Calculated properties

Compound & Space group & System & experimental value & Theory & Result \\
\hline
α-B & R-3m & +3% uniaxial strain along [1-100], other dimensions held & unstrained B (beta-rhombohedral, R-3m): electronic permittivity 8.4 (polycrystal, short-wavelength side of the 21 um absorption band); unstrained B (phase not stated): refractive index 3.4 & PBEsol & lowest Γ-point phonon frequency excluding acoustic modes (imaginary reported as negative) 483.4 cm^-1; mean high-frequency relative permittivity 9.507; static refractive index n(0) averaged over directions 3.083 \\
Ge1 Hf2 O8 Sn1 & Cmm2, orthorhombic & - & - & SevenNet-0+D3(BJ) (machine-learned potential) & lowest Γ-point phonon frequency excluding acoustic modes (imaginary reported as negative) 100.0 cm^-1 \\
Al1 Cu2 In1 O4 & P2/m, monoclinic & - & - & PBE & calculated energy gap 1.03 eV \\
rock-salt GdN & - & - & volume 15.62 Å³/atom (diffraction) & r2SCAN & volume per atom 15.4 Å³ per atom \\
B1 Li1 O4 Pb1 & I4̄, tetragonal & - & - & PBEsol & harmonic average of the effective mass of holes over crystal directions 2.584 m_e; isotropic shear modulus μ (Hill approximation) 33.65 GPa; E_Hill 87.99 GPa; elastic tensor component C11 132.6 GPa; elastic tensor component C12 49.00 GPa \\
Co2Cu & P-3m1 & -1% biaxial strain in the (0001) plane & - & MACE-MPA-0 (machine-learned potential) & volume per atom 11.1 Å³ per atom \\
C1 N2 Ti1 W2 & P6̄m2, hexagonal & - & - & PBEsol & volume per atom 10.0 Å³ per atom \\
Cs1 Na5 S6 & Amm2, orthorhombic & - & - & AM05 & formation energy per atom -0.85 eV/atom \\